27R-carborundum (R3m) / DFT-HSE06 / calculated min. direct gap 4.20 eV / density ρ 3.24 g cm⁻³ / ΔE vs. competing phases -276 meV atom⁻¹; vs measured: density = 3.21 g/cm³ (27R); SiC (cubic, F-43m): smallest direct gap = 6.0 eV (300 K)
Al₂Ba₂O₅ (Pbca) / DFT-HSE06 / calculated min. direct gap 5.56 eV / calculated band gap with SOC 5.51 eV / density ρ 4.90 g cm⁻³ / ΔE vs. competing phases 60 meV atom⁻¹
ZnCdS₂ (P-4m2) / DFT-r2SCAN / calculated min. direct gap 1.92 eV
Zn₂CdMg₂Se₅ (Imm2) / DFT-HSE06 / calculated min. direct gap 2.46 eV / calculated band gap with SOC 2.39 eV
Ag₂SrGeS₄ (I222) / DFT-HSE06 / calculated min. direct gap 1.61 eV
ZrMg₂O₄ (C2/m) / r2SCANh / calculated min. direct gap 5.36 eV / calculated band gap with SOC 5.36 eV / density ρ 3.77 g cm⁻³ / ΔE vs. competing phases 99 meV atom⁻¹
DyHCl₂ (P6₃/mmc) / DFT-HSE06 (remark: 4f levels left out) / calculated min. direct gap 5.39 eV / calculated band gap with SOC 5.35 eV
Ga₂Se₅ (I4/m) / r2SCAN+rVV10 / calculated min. direct gap 1.95 eV
Ta₂CoMg₂O₈ (C2/c) / DFT-HSE06 / calculated min. direct gap 4.42 eV / calculated band gap with SOC 4.28 eV
LiNbO3-type magnesium metastannate / DFT-HSE06 / calculated min. direct gap 4.36 eV / calculated band gap with SOC 4.23 eV / density ρ 5.73 g cm⁻³ / ΔE vs. competing phases 13 meV atom⁻¹; vs measured: MgSnO3 (phase not stated): optical gap = 3.38 eV (film, direct allowed, spray-deposited from 1:1 Mg:Sn solution, annealed at 500 C, Tauc plot)
Ti₃SiO₈ (P-43m) / DFT-r2SCAN / calculated min. direct gap 2.54 eV
zinc monoarsenide (Pbca) / HSEsol / calculated min. direct gap 1.35 eV / density ρ 6.13 g cm⁻³ / ΔE vs. competing phases 11 meV atom⁻¹
Dy₂Se₂S (Pnma) / DFT-HSE06 (remark: 4f levels left out) / calculated min. direct gap 1.18 eV / calculated band gap with SOC 1.07 eV
strontium magnesium molybdenum oxide (I4/m) / r2SCAN+U / calculated min. direct gap 2.65 eV; vs measured: band gap = 2.7 eV (powder, diffuse reflectance)
PdFe₂MgO₆ (R3) / DFT-HSE06 / calculated min. direct gap 2.49 eV
Pb3Ga3SbSi2O14 (P321) / DFT-HSE06 / calculated min. direct gap 4.46 eV / density ρ 6.59 g cm⁻³ / ΔE vs. competing phases -25 meV atom⁻¹
LaAsTe (Pnma) / r2SCAN+D4 / calculated min. direct gap 0.27 eV
GdTlK₂I₆ (C2) / DFT-HSE06 / calculated min. direct gap 3.99 eV / calculated band gap with SOC 3.56 eV
CuYS₂ (Pnma) / DFT-HSE06 / calculated min. direct gap 2.75 eV
MgAg₂GeO₄ (Pc) / DFT-HSE06 / calculated min. direct gap 2.31 eV
Ti2VO4 (Cmmm) / r2SCAN+U / calculated min. direct gap 0.80 eV
SrNdGaO4 (I4mm) / BEEF-vdW (remark: 4f levels left out) / calculated min. direct gap 3.95 eV
GaScMnS₄ (Imma) / DFT-HSE06 / calculated min. direct gap 0.66 eV
barium borophosphate (P3₂21) / PBE0 / calculated min. direct gap 8.28 eV / calculated band gap with SOC 8.28 eV / density ρ 4.18 g cm⁻³ / ΔE vs. competing phases -19 meV atom⁻¹
Cr2SiO5 (I41/amd) / DFT-HSE06 / calculated min. direct gap 4.91 eV
silicon ditelluride (I-42d) / HSE06+D3 / calculated min. direct gap 1.70 eV / calculated band gap with SOC 1.03 eV / density ρ 5.12 g cm⁻³ / ΔE vs. competing phases 12 meV atom⁻¹; vs measured: SiTe2 (CdI2 type, P-3m1): density = 4.39 g/cm³ (pycnometry)
MgPdF6 (R-3) / DFT-r2SCAN / calculated min. direct gap 2.45 eV
In₂RaP₂ (P6₃/mmc) / DFT-HSE06 / calculated min. direct gap 0.52 eV
HgCuAgSiS₄ (Pc) / DFT-HSE06 / calculated min. direct gap 1.64 eV
Ga₄Bi₂O₉ (Pbam) / DFT-HSE06 / calculated min. direct gap 4.28 eV / calculated band gap with SOC 4.07 eV; vs measured: band gap = 2.75 eV (powder)
IrSnCuS₄ (Imma) / DFT-HSE06 / calculated min. direct gap 1.55 eV
V₄Mg₂O₉ (C2/c) / DFT-HSE06 / calculated min. direct gap 1.11 eV